HgSn₂O₂Cl₂ in C2/m | rVV10 | conduction-band effective mass 0.51 m_e
AuCs₄I₂Cl in P2/m | HISS | computed band-gap energy 4.00 eV
VTiS₂Te₂ in P6̄m2 | r2SCAN+rVV10 | lowest optical phonon frequency at Γ (imaginary shown as negative) 27.48 cm^-1
IrRhZnAl intermetallic in F4̄3m | DFT (r2SCAN) | volume 13.3 Å3/atom
Sc2HfInC in P4/mmm | OFR2 | volume 18.2 Å3/atom
tantalum silicide (Ta₂Si) in I4/mcm, +2.4% biaxial strain in the (110) plane | DFT (r2SCAN) | length of lattice vector a 6.196 angstrom | unit-cell edge length c 5.165 angstrom | ρ_calc 13.07 g/cc | average nearest-neighbor distance ⟨dNN⟩ 2.629 angstrom | shortest Ta–neighbor distance in the first coordination shell 2.625 angstrom | first-shell Ta bond distance (max.) 3.339 angstrom; vs experimental value: unstrained Ta2Si (Al2Cu type, tetragonal, I4/mcm): a = 6.157, c = 5.039 Å; unstrained Ta2Si (tetragonal, I4/mcm): density 13.54 g/cm³ (theoretical density)
ZnMgSeS in P1, on the lattice of MgCdSeS | DFT (r2SCAN) | computed band-gap energy 1.95 eV
SnHg₂SiAs₄ in I4̄, +2% biaxial strain in the (001) plane, other dimensions held | DFT (LDA) | ΔE vs. the undeformed cell 8.541 meV/atom | mean in-plane stress σ∥ (positive = tensile) 2.609 GPa
quartz (SiO₂) in P3₂21 | hybrid DFT (HSE06) (remark: doubtful: it includes the strain energy of another functional's geometry) | enthalpy of formation -2.97 eV/atom; vs experimental value: formation enthalpy -910.6 kJ/mol (298.15 K, CODATA key value)
MoPd4 in R-3m | MEAM (force field) (remark: without LO-TO splitting) | top zone-centre optical mode 261 cm^-1
Sc₄Sb₃As in Pm3̄m | PET-OMAD-S (machine-learned potential) | incompressibility 74 GPa
ZnGa2GeN4 in I-42m | HSE06+BSE | refractive index at λ = 589 nm from the Bethe–Salpeter equation 2.406
gadolinium iridium silicide (GdIr₂Si₂) in I4/mmm, -1% biaxial strain in the (001) plane | DFT (r2SCAN) | net magnetization 0.00 μB per atom
GaIn₅As₂P₂Sb₂ in C2 | hybrid DFT (HSE06) | computed band-gap energy 0.47 eV
Ba2La4SO7 in R3m, +1.5% biaxial strain in the (0001) plane | DFT-PBEsol | computed band-gap energy 3.46 eV
InZr₂N MAX phase, -0.75% uniaxial strain along [0001] | DFT-PBEsol (remark: without LO-TO splitting) | top zone-centre optical mode 527 cm^-1
Au₂Cs₂TeSe₅ in C2 | DFT (r2SCAN) | volume 34.2 Å3/atom
Ag4IrCu in I422, on the lattice of Mg4IrCu | DFT-PBEsol | density of states within about 0.2 eV of the Fermi energy 0.540 states/eV per atom | polarization-averaged intraband plasma energy 3.314 eV | basal-plane Drude plasma energy ħω_p 3.236 eV | c-axis unscreened plasma energy 3.464 eV | orientation-averaged ρλ product 20.70 10⁻¹⁶ Ω m² | ρλ figure of merit for basal-plane transport 21.54 10⁻¹⁶ Ω m²
Co₃WMo₂V₃Ti₃ in Imm2 | HSEsol | computed band-gap energy 0.00 eV
Cr4N in Cmmm, at 5 GPa | DFT (r2SCAN) (remark: doubtful) | lowest optical phonon frequency at Γ (imaginary shown as negative) -84.90 cm^-1
HfSSe in P3m1, at 8 GPa | rVV10 | volume 21.1 Å3/atom
potassium lithium niobium oxide (KLiNb₂O₆) in R3 | hybrid DFT (HSE06) (remark: doubtful) | maximum zone-centre vibrational frequency of the computational cell 948.9 cm^-1
lithium potassium aluminum sulfide (LiKAl₂S₄) in I4̄ | DFT-PBEsol | static dielectric constant 8.8
CdRb₂F₂I₂ in I4/mmm | BEEF-vdW | incompressibility 15 GPa